Calculations on a freestanding sheet of CuCl2 with DFT (PBE) (remark: doubtful) yield an ionization energy of 6.6 eV. With hybrid DFT (HSE06), we obtain for BN (F-43m) a theoretical smallest direct gap of 10.56 eV. As measured, BN (hexagonal (layered), P63/mmc) has a smallest direct gap of 6.42 eV (film, 300 K, photocurrent excitation spectroscopy). With DFT (r2SCAN), we obtain for Th2Sn3Bi3 (R-3m) (uniaxial strain ε = +1.5% along [0001]) a volume of 29 Å³/atom. Calculations on CoNiAl (I4mm) with DFT (PBEsol) yield a net magnetic moment of 0.2 μB/atom. With DFT (PBEsol), we obtain for PtMn (P4/mmm) (-0.5% biaxial strain in the (110) plane) (remark: not the ground state) a net magnetic moment of 2.1 μB/atom. With DFT (PBE), we obtain for YScB2O6 (R-3) a mean electron effective mass of 1.80 m_e. Calculations on Mn3NiN (Pm-3m) with SCAN yield a net magnetic moment of 2.2 μB/atom. With DFT (r2SCAN), we obtain for PtCu2Al3 (P4/mmm) (+3.38% shear, axes [001] and [100]) a density of states within about 0.2 eV of the Fermi level of 0.248 states/eV per atom, an energy relative to the unstrained cell of 4.868 meV/atom and a shear stress of 3.433 GPa.